First-principles data

According to MACE-MPA-0 (machine-learned potential), Ti₂NbSi₆ (space group C222) (remark: without LO-TO splitting) has a top optical phonon of 397 cm-1.

According to PET-OMAD-S (machine-learned potential), L12 Ga₃Sc (remark: without LO-TO splitting) has a top optical phonon of 246 cm-1.

At the MACE-MPA-0 (machine-learned potential) level, RuVHf₂ (space group P4/mmm) (remark: without LO-TO splitting) shows a top optical phonon of 189 cm-1.

According to PBEsol, cubic tungsten carbide (-1% biaxial strain in the (110) plane) (remark: without LO-TO splitting) has a top optical phonon of 466 cm-1.

At the vdW-DF-cx level, SnPtMgLi (space group F4̄3m) (remark: without LO-TO splitting) shows a top optical phonon of 349 cm-1.

At the PBE level, matlockite-type SrFCl (space group P4/nmm) (remark: without LO-TO splitting) shows a top optical phonon of 313 cm-1.

According to SCAN, alpha-Sn (space group Fd-3m) (remark: without LO-TO splitting) has a top optical phonon of 183 cm-1. In experiments on Sn (alpha (diamond cubic), Fd-3m), the highest zone-centre phonon is 196.7 cm⁻¹ (film, 300 K, Raman mapping).

At the MACE-MPA-0 (machine-learned potential) level, HfZr3S8 (space group P4/mmm) (remark: without LO-TO splitting) shows a top optical phonon of 291 cm-1.

According to PBE, Ce₂S₂Te (space group P3̄m1) (remark: without LO-TO splitting) has a top optical phonon of 250 cm-1.

According to WC, barium copper sulfur fluoride (space group P4/nmm) (remark: without LO-TO splitting) has a top optical phonon of 311 cm-1.

According to PBE, tetragonal perovskite barium titanate (-1% uniaxial strain along [001]) (remark: without LO-TO splitting) has a top optical phonon of 559 cm-1. Experiment gives unstrained BaTiO3 (tetragonal perovskite, P4mm) a highest zone-centre phonon of 520 cm⁻¹ (powder, 300 K, Raman spectroscopy).

At the MACE-MPA-0 (machine-learned potential) level, GaIn₅As₆ (space group Cm) (remark: without LO-TO splitting) shows a top optical phonon of 224 cm-1.

At the MACE-MPA-0 (machine-learned potential) level, Ni6SnGeSi (space group P-6) (remark: without LO-TO splitting) shows a top optical phonon of 366 cm-1.

According to MACE-MPA-0 (machine-learned potential), L1₀-ordered AgAu (+1.5% uniaxial strain along [100]) (remark: without LO-TO splitting) has a top optical phonon of 138 cm-1.

According to PBEsol+D3, ordered CdSe₀.₅Te₀.₅ (space group Pmn2₁) (remark: without LO-TO splitting) has a top optical phonon of 202 cm-1.

At the SevenNet-0 (machine-learned potential) level, LuRbSe₂ (space group R3̄m) (+2.25% shear strain between [11-20] and [1-100]) (remark: without LO-TO splitting) shows a top optical phonon of 159 cm-1.